Calculated properties

compound; space group; system; functional; remark; result; lab value
LiNiO2; C2/m; -; WC; -; "average electron speed at the Fermi level 1.403 10⁵ m/s; largest local spin magnetic moment μ_spin 0.726 Bohr magnetons"; -
tetragonal barium titanate; P4mm; -; HSEsol; -; calculated E_g 3.25 eV; band gap 3.3 eV (perovskite, approximate)
CdSnO3; R32; +3% biaxial strain in the (0001) plane; DFT-PBEsol; -; calculated E_g 0.32 eV; unstrained CdSnO3 (Pnma): band gap 3.0 eV (powder)
H4FeMnO4; P2/m; -; DFT (LDA); not the ground state; cell volume per atom 7.6 Å^3/atom; -
RuCePO; P4/nmm; at a pressure of 10 GPa; DFT-PBE; doubtful: the average over energy may be far from the value at the Fermi level itself, and can even change the other way; DOS within ~0.2 eV of E_F 1.084 states/eV per atom; -
ZnHg4Se5; R3m; -; DFT-PBEsol; -; heat of formation -0.27 eV atom⁻¹; -
Al8Ni4Tm; I4/mmm; -; DFT-PBE; 4f levels left out; calculated k-mesh bandgap (can be wider than the actual bandgap, values under 0.1 eV given as 0) 0.00 eV; -
NbKH3; Pm-3m; -; DFT-PBE; -; calculated E_g 0.00 eV; -
CoAu2InSb; P3m1; -; WC; -; net magnetic moment μ 0.31 Bohr magnetons per atom; -
AlGaIn2N4; Pm; -; DFT (LDA); -; hole eff. mass (directional harmonic avg.) 0.287 m_0; -
Li4PCl; R-3m; +2% biaxial strain in the (0001) plane; r²SCAN0; -; calculated E_g 2.40 eV; -
SnGe2O6; C2; +2% biaxial strain in the (010) plane; DFT-PBE; -; calculated E_g 2.47 eV; -